{"formula": "CdCl2-type NiCl2", "sg": "R-3m", "case": "-4.5% biaxial strain in the (0001) plane", "xc": "LDA+U", "highest spin moment of any atom [Bohr magnetons]": 1.654, "expt.": "unstrained NiCl2 (R-3m): ordered moment 2.11 μB (for Ni)"}
{"formula": "CuFeSeTe", "sg": "Pmm2", "xc": "PBE", "highest spin moment of any atom [Bohr magnetons]": 3.072}
{"formula": "tetragonal Ni2O4Se", "sg": "P4_122", "xc": "r2SCAN", "highest spin moment of any atom [Bohr magnetons]": 1.610}
{"formula": "monoclinic MgMnOSe", "sg": "Pm", "case": "cell parameters taken from MgMnOS", "xc": "PBE", "highest spin moment of any atom [Bohr magnetons]": 4.002}
{"formula": "tetragonal Fe2Na4O5Rb2", "sg": "P4_2/mnm", "xc": "PBE+U", "highest spin moment of any atom [Bohr magnetons]": 3.630}
{"formula": "hexagonal FeK3O7Si2", "sg": "P6_3/mmc", "xc": "PBE+U", "highest spin moment of any atom [Bohr magnetons]": 4.380}
{"formula": "hexagonal Ba3NiO9Re2", "sg": "P6_3/mmc", "xc": "r2SCAN", "highest spin moment of any atom [Bohr magnetons]": 1.730}
{"formula": "hexagonal CeZn5", "sg": "P6/mmm", "xc": "PBE", "highest spin moment of any atom [Bohr magnetons]": 1.019}
{"formula": "cubic Al4FeHgSe8", "sg": "F-43m", "xc": "r2SCAN+rVV10", "highest spin moment of any atom [Bohr magnetons]": 3.421}
{"formula": "CuMnO2", "sg": "C2/m", "case": "-0.75% uniaxial strain along [010]", "xc": "PBEsol", "highest spin moment of any atom [Bohr magnetons]": 3.184, "energy relative to the unstrained structure [meV atom⁻¹]": 0.566, "expt.": "CuMnO2 (C2/m): ordered moment 3.03 μB (for Mn, roughly, at 4 K, by neutron diffraction, on a powder)"}
{"formula": "monoclinic Mn2P2S3Se3", "sg": "Cm", "case": "(001) biaxial strain, ε∥ = -1.5%, ε⊥ = 0", "xc": "rev-vdW-DF2", "highest spin moment of any atom [Bohr magnetons]": 4.114, "energy relative to the unstrained structure [meV atom⁻¹]": 4.022, "half-trace of the in-plane stress tensor (compression negative) [GPa]": -1.939, "expt.": "unstrained MnPS1.5Se1.5 (alloy, layered rhombohedral, MnPSe3 type, R-3): ordered moment 4.37 μB (for Mn, 15 K, neutron magnetic PDF)"}
{"formula": "rhombohedral F3LiV", "sg": "R-3", "case": "(0001) biaxial strain, ε∥ = +1%, ε⊥ = 0", "xc": "PBEsol", "highest spin moment of any atom [Bohr magnetons]": 2.334, "energy relative to the unstrained structure [meV atom⁻¹]": 0.159, "half-trace of the in-plane stress tensor (compression negative) [GPa]": 1.191}
{"formula": "monoclinic CrHg2O3", "sg": "C2/c", "xc": "PBE+U", "highest spin moment of any atom [Bohr magnetons]": 2.900}
{"formula": "rhombohedral AuCrO2", "sg": "R-3m", "xc": "r2SCAN", "remark": "not the ground state", "highest spin moment of any atom [Bohr magnetons]": 2.901}
{"formula": "monoclinic As2FeLiO7", "sg": "C2", "case": "cell parameters taken from LiAlAs2O7", "xc": "PBE", "highest spin moment of any atom [Bohr magnetons]": 4.006, "expt.": "unstrained As2FeLiO7 (C2): ordered moment 4.28 μB (for Fe, incommensurate spiral structure, neutron powder diffraction)"}
{"formula": "tetragonal F5Na2NiRb", "sg": "P4/mbm", "xc": "r2SCAN", "highest spin moment of any atom [Bohr magnetons]": 1.720}
{"formula": "orthorhombic CoF7HfRb", "sg": "Cmcm", "xc": "PBE+U", "highest spin moment of any atom [Bohr magnetons]": 2.800}
{"formula": "monoclinic HgMnS2", "sg": "Cm", "xc": "r2SCAN0", "highest spin moment of any atom [Bohr magnetons]": 4.457}
{"formula": "rhombohedral vanadium trichloride", "sg": "R-3", "xc": "r2SCAN", "remark": "not the ground state", "highest spin moment of any atom [Bohr magnetons]": 1.755}
{"formula": "Sr3MnGe2O9", "sg": "C2/c", "xc": "r2SCAN", "highest spin moment of any atom [Bohr magnetons]": 2.760}
{"formula": "orthorhombic Al2Cr6Ga4Y", "sg": "Immm", "xc": "PBE", "highest spin moment of any atom [Bohr magnetons]": 0.000}
{"formula": "orthorhombic CdMnTe2", "sg": "Cmmm", "case": "biaxial ε∥ = -2%, (100) plane", "xc": "PBEsol", "highest spin moment of any atom [Bohr magnetons]": 4.399}
{"formula": "trigonal B2Na2O7V2", "sg": "P-31c", "xc": "r2SCAN", "highest spin moment of any atom [Bohr magnetons]": 1.790}
{"formula": "trigonal Mg4MnO5", "sg": "P3m1", "xc": "r2SCAN", "highest spin moment of any atom [Bohr magnetons]": 4.470}
{"formula": "monoclinic Co2Nb2O7", "sg": "C2/c", "xc": "PBE+U", "highest spin moment of any atom [Bohr magnetons]": 2.680}
{"formula": "orthorhombic Ag2NiPd", "sg": "Pmmm", "xc": "PBE", "highest spin moment of any atom [Bohr magnetons]": 0.440}
{"formula": "tetragonal MgMnTe2", "sg": "P-4m2", "case": "-1.2% [001] uniaxial strain", "xc": "r2SCAN", "highest spin moment of any atom [Bohr magnetons]": 4.358}
{"formula": "Ag2CrF5", "sg": "C2/c", "xc": "PBE+U", "highest spin moment of any atom [Bohr magnetons]": 2.920}
{"formula": "rhombohedral CoNiO6Ti2", "sg": "R3", "case": "[1-100], [11-20] shear strain component = +2.25%", "xc": "PBE", "highest spin moment of any atom [Bohr magnetons]": 2.538, "energy relative to the unstrained structure [meV atom⁻¹]": 1.105, "stress in shear [GPa]": 1.562}
{"formula": "Li3Mn6O13", "sg": "C2/m", "xc": "PBE+U", "highest spin moment of any atom [Bohr magnetons]": 3.430}
{"formula": "monoclinic IrLi4O6Ru", "sg": "C2", "case": "biaxial ε∥ = +2.4%, (010) plane", "xc": "HSE06", "highest spin moment of any atom [Bohr magnetons]": 1.993}
{"formula": "tetragonal EuO2Sr", "sg": "P4/mmm", "xc": "HSE06", "highest spin moment of any atom [Bohr magnetons]": 6.778}